When strontium iron chromium oxide (Sr2Fe4Cr2O11) (P1, no. 1) is calculated with r2SCAN+U, the max. atomic moment is 3.68 Bohr magnetons, the volume magnetization μ0M is 0.00 T and the lowest energy among non-FM spin configurations, referenced to FM is -213 meV per magnetic atom.
We ran PBE on sodium manganese chloride (Na2MnCl4) (Pbam, no. 55) and found that its max. atomic moment is 4.35 Bohr magnetons, its volume magnetization μ0M is 0.00 T and its lowest energy among non-FM spin configurations, referenced to FM is -8 meV per magnetic atom.
When rubidium manganese fluoride (Rb7Mn2F11) (I4/mmm, no. 139) is calculated with r2SCAN, the max. atomic moment is 4.18 Bohr magnetons, the volume magnetization μ0M is 0.00 T and the lowest energy among non-FM spin configurations, referenced to FM is -44 meV per magnetic atom.
Measurements on LaVO3 (distorted perovskite, Pnma) find an ordered moment of 1.3 μB (for V, neutron scattering). When lanthanum vanadium oxide (LaVO3) (Imma, no. 74) is calculated with r2SCAN, the max. atomic moment is 1.44 Bohr magnetons, the volume magnetization μ0M is 0.00 T and the lowest energy among non-FM spin configurations, referenced to FM is -38 meV per magnetic atom.
When Y4Mn5Ga3 intermetallic (C2/m, no. 12) is calculated with r2SCAN+rVV10 (remark: the magnetic order is undecided), the max. atomic moment is 3.84 Bohr magnetons, the volume magnetization μ0M is 0.00 T, the Fermi-level spin polarization magnitude is 0.0 % and the lowest energy among non-FM spin configurations, referenced to FM is -80 meV per magnetic atom.
When MgMn6Ga4Sn2 (P6/mmm) is calculated with r2SCAN, the max. atomic moment is 3.47 Bohr magnetons, the volume magnetization μ0M is 0.00 T, the Fermi-level spin polarization magnitude is 0.0 % and the lowest energy among non-FM spin configurations, referenced to FM is -85 meV per magnetic atom.
When barium manganese technetium oxide (Ba2MnTcO6) (Fm-3m, no. 225) is calculated with r2SCAN+U, the max. atomic moment is 4.17 Bohr magnetons, the volume magnetization μ0M is 0.34 T, the Fermi-level spin polarization magnitude is 96 % and the lowest energy among non-FM spin configurations, referenced to FM is 54 meV per magnetic atom.
When La2MgRuO6 (R-3) is calculated with r2SCAN, the max. atomic moment is 1.15 Bohr magnetons, the volume magnetization μ0M is 0.19 T and the lowest energy among non-FM spin configurations, referenced to FM is 6 meV per magnetic atom.
We ran r2SCAN+U on LiNiO2 (I41/a) (remark: the magnetic order is undecided) and found that its max. atomic moment is 0.99 Bohr magnetons and its volume magnetization μ0M is 0.17 T.
We ran PBE on Mn4Pt4N (P4/mmm) and found that its max. atomic moment is 3.50 Bohr magnetons, its volume magnetization μ0M is 0.00 T, its Fermi-level spin polarization magnitude is 0.0 % and its lowest energy among non-FM spin configurations, referenced to FM is -276 meV per magnetic atom.
When manganese oxide (Mn4O3) (P-42m, no. 111) is calculated with r2SCAN, the max. atomic moment is 3.70 Bohr magnetons, the volume magnetization μ0M is 0.00 T and the lowest energy among non-FM spin configurations, referenced to FM is -382.1 meV per magnetic atom.
We ran r2SCAN+rVV10 on Ba2Cu5O6Br2 (Imm2, no. 44) (remark: the magnetic order is undecided) and found that its max. atomic moment is 0.59 Bohr magnetons and its volume magnetization μ0M is 0.04 T.
When Rb3NiO2(O2)2 (C2/c) is calculated with r2SCAN+U, the max. atomic moment is 0.78 Bohr magnetons, the volume magnetization μ0M is 0.17 T and the lowest energy among non-FM spin configurations, referenced to FM is 180 meV per magnetic atom.
We ran r2SCAN on Fe4NiAl8 intermetallic (I-42m, no. 121) and found that its max. atomic moment is 2.49 Bohr magnetons, its volume magnetization μ0M is 0.00 T, its Fermi-level spin polarization magnitude is 0.0 % and its lowest energy among non-FM spin configurations, referenced to FM is -33 meV per magnetic atom.
We ran PBE on gadolinium vanadium boride (Gd3V2B10) (P6/mmm, no. 191) and found that its max. atomic moment is 6.90 Bohr magnetons, its volume magnetization μ0M is 0.00 T, its Fermi-level spin polarization magnitude is 0.0 % and its lowest energy among non-FM spin configurations, referenced to FM is -3 meV per magnetic atom.
When silver nickel chloride (AgNiCl3) (R3c, no. 161) is calculated with r2SCAN+U, the max. atomic moment is 1.66 Bohr magnetons, the volume magnetization μ0M is 0.00 T and the lowest energy among non-FM spin configurations, referenced to FM is -68 meV per magnetic atom.
When U3AsN4 (R-3m, no. 166) is calculated with r2SCAN, the max. atomic moment is 0.92 Bohr magnetons, the volume magnetization μ0M is 0.28 T, the Fermi-level spin polarization magnitude is 100 % and the lowest energy among non-FM spin configurations, referenced to FM is 10 meV per magnetic atom.
Experimentally, FePO4 (Pnma) has an ordered moment of 4.15 μB (for Fe, at 2 K, by neutron diffraction, on a powder). We ran r2SCAN+U on FePO4 (C2221, no. 20) and found that its max. atomic moment is 3.86 Bohr magnetons, its volume magnetization μ0M is 0.00 T and its lowest energy among non-FM spin configurations, referenced to FM is -16.4 meV per magnetic atom.
We ran r2SCAN+U on yttrium manganese oxide (Y2Mn3O6) (P-1, no. 2) and found that its max. atomic moment is 4.17 Bohr magnetons, its volume magnetization μ0M is 0.00 T and its lowest energy among non-FM spin configurations, referenced to FM is -51 meV per magnetic atom.
We ran r2SCAN+rVV10 on nickel manganese vanadium oxide (Ni2Mn3V3O12) (P1, no. 1) and found that its max. atomic moment is 3.73 Bohr magnetons, its volume magnetization μ0M is 0.71 T, its Fermi-level spin polarization magnitude is 100 % and its lowest energy among non-FM spin configurations, referenced to FM is -35 meV per magnetic atom.
We ran r2SCAN+U+rVV10 on magnesium nickel rhenium oxide (Mg2NiReO6) (R3, no. 146) and found that its max. atomic moment is 1.64 Bohr magnetons and its volume magnetization μ0M is 0.00 T.
When CoF2 (rutile, P42/mnm) is measured, the ordered moment is 2.57 μB (powder, for Co, neutron diffraction). When CoF2 (P-3m1) is calculated with r2SCAN, the max. atomic moment is 2.62 Bohr magnetons, the volume magnetization μ0M is 0.51 T and the lowest energy among non-FM spin configurations, referenced to FM is -17 meV per magnetic atom.
We ran PBE on cesium gadolinium sulfide (Cs5GdS4) (Cmc21, no. 36) and found that its max. atomic moment is 6.90 Bohr magnetons, its volume magnetization μ0M is 0.18 T and its lowest energy among non-FM spin configurations, referenced to FM is 0.0 meV per magnetic atom.
When SrNiF5 (P42/mmc) is calculated with r2SCAN+U, the max. atomic moment is 0.90 Bohr magnetons, the volume magnetization μ0M is 0.00 T and the lowest energy among non-FM spin configurations, referenced to FM is -92.9 meV per magnetic atom.